Computed values

## chalcopyrite ZnGeAs2, Na-for-Ge substitution, dopant: Na, 25%
DFT-PBEsol results
remark: doubtful: this method may have relaxed the cell to another structure than the given one
computed widest gap near the Fermi level: 0.218 eV
measured: undoped ZnGeAs2 (I-42d): band gap 1.15 eV

## Ga5Al2N5P2 (space group P1), neutral Al vacancy (4-fold site), 28-atom cell
hybrid DFT (HSE06) results
computed widest gap near the Fermi level: 0.723 eV
computed gap between filled and empty levels: 0.000 eV

## Ag2CuPS4 (space group I-4), Si-for-P substitution, on 1 of 4 sublattice sites
DFT (r2SCAN) results
computed widest gap near the Fermi level: 1.597 eV
computed gap between filled and empty levels: 0.000 eV

## Sr2CrTaO6 (space group I4/m), neutral O-site vacancy (4-fold site), 30 atoms per supercell
HISS results
remark: not the ground state
computed widest gap near the Fermi level: 1.812 eV
computed gap between filled and empty levels: 1.812 eV
net spin moment of the cell: 9 μB
largest spin moment on one atom: 3.044 μB

## ScInGaN3 (space group C2/m), neutral H interstitial, 24 atoms per supercell
DFT-PBEsol results
computed widest gap near the Fermi level: 1.618 eV
computed gap between filled and empty levels: 0.000 eV

## In3Ga2Al2As7 (space group I-4m2)
TASK results
computed widest gap near the Fermi level: 1.410 eV
computed gap between filled and empty levels: 1.410 eV

## HP-Bi2O3
DD-RSH-CAM results
computed widest gap near the Fermi level: 3.077 eV
computed gap between filled and empty levels: 3.077 eV
measured: Bi2O3 (β): band gap 2.75 eV (powder, particles about 150 nm)

## sanmartinite (ZnWO4)
DFT (r2SCAN) results
computed widest gap near the Fermi level: 3.234 eV
computed gap between filled and empty levels: 3.234 eV

## BaSr4O5 (space group C2/m)
DD-RSH-CAM results
computed widest gap near the Fermi level: 5.939 eV
computed gap between filled and empty levels: 5.939 eV

## α-quartz SiO2, Na-for-Si substitution, dopant: Na, 11.1%
hybrid DFT (HSE06) results
remark: doubtful: the cells may differ in a second way, such as a distortion that only some of them made, so their differences needn't come from the stated change
computed widest gap near the Fermi level: 2.942 eV
computed gap between filled and empty levels: 2.651 eV
net spin moment of the cell: 1 μB
largest spin moment on one atom: 0.412 μB
measured: undoped SiO2 (quartz, P3121): band gap 9.0 eV (approximate)

## Sc5In3N8 (space group P2/m)
r2SCAN+D3(BJ)-ATM results
computed widest gap near the Fermi level: 1.271 eV
computed gap between filled and empty levels: 1.271 eV

## Ba9Ge4O (space group C2/m), neutral Ge interstitial, 28 atoms per supercell
HSE03 results
remark: doubtful
computed widest gap near the Fermi level: 0.239 eV

## Ca4SeTe3 (space group Cmmm), P-for-Te substitution (site 2 of 2), dopant: P, 8.33%
hybrid DFT (HSE06) results
computed widest gap near the Fermi level: 2.227 eV
computed gap between filled and empty levels: 0.000 eV

## paratellurite (TeO2), Ca-for-Te substitution, on 1 of 8 sublattice sites
vdW-DF3-opt2 results
computed widest gap near the Fermi level: 1.825 eV
computed gap between filled and empty levels: 1.825 eV
measured: undoped TeO2 (α, P41212): optical gap 3.75 eV

## wolframite-type GaTaO4 (space group P2/c), Re substituting for Ta, 1 in 4
r2SCANh results
remark: doubtful
computed widest gap near the Fermi level: 1.723 eV
measured: undoped GaTaO4 (P2/c): band gap 4.61 eV (powder, diffuse reflectance)

## MgScNO (space group P4/mmm), Cd-for-Sc substitution, on 1 of 8 sublattice sites
DFT (r2SCAN) results
computed widest gap near the Fermi level: 1.685 eV
computed gap between filled and empty levels: 0.000 eV

## wollastonite-type CaGeO3
SCAN results
computed widest gap near the Fermi level: 4.168 eV
computed gap between filled and empty levels: 4.168 eV

## Pd2OCl2 (space group I4_1/amd)
B3PW91 results
computed widest gap near the Fermi level: 2.723 eV
computed gap between filled and empty levels: 2.723 eV

## M'-YTaO4 (space group P2/c), Ca-for-Y substitution, on 1 of 4 sublattice sites
optB88-vdW results
remark: doubtful: the moment doesn't fit the electron count, so bands are partly filled on this k-mesh
computed widest gap near the Fermi level: 4.143 eV
computed gap between filled and empty levels: 0.000 eV
measured: YTaO4 (P2/c): optical gap 5.1 eV (at an unstated temperature, from absorption and luminescence, on a powder)

## Ge3Sn2SiN8 (space group Pm), Bi-for-Sn substitution (site 1 of 2), on 1 of 4 sublattice sites
DFT-PBEsol results
remark: doubtful: the moment doesn't fit the electron count, so bands are partly filled on this k-mesh
computed widest gap near the Fermi level: 0.550 eV
computed gap between filled and empty levels: 0.000 eV

## WMo2S3Se3 (space group P3m1), Te-for-Se substitution (site 2 of 3), on 1 of 12 sublattice sites
r2SCAN+D3(BJ)-ATM results
computed widest gap near the Fermi level: 0.818 eV
computed gap between filled and empty levels: 0.818 eV

## HfZrTiS6, Cl-for-S substitution (next to 2 Hf and 1 Zr) in a sheet, dopant: Cl, 5.56%
hybrid DFT (HSE06) results
remark: doubtful: the k-mesh, or the interpolation on it, may be too coarse
computed widest gap near the Fermi level: 1.604 eV
computed gap between filled and empty levels: 1.604 eV

## Ag3VTe4 (space group P-43m)
CAM-B3LYP results
computed widest gap near the Fermi level: 3.697 eV
computed gap between filled and empty levels: 3.697 eV

## LuVO4 (space group C2/c), Re substituting for Lu, 1 in 4
DSH results
computed widest gap near the Fermi level: 3.217 eV
computed gap between filled and empty levels: 3.217 eV
net spin moment of the cell: 4 μB
largest spin moment on one atom: 1.815 μB
measured: undoped LuVO4 (I41/amd): band gap 3.79 eV (normal-incidence reflectance maximum)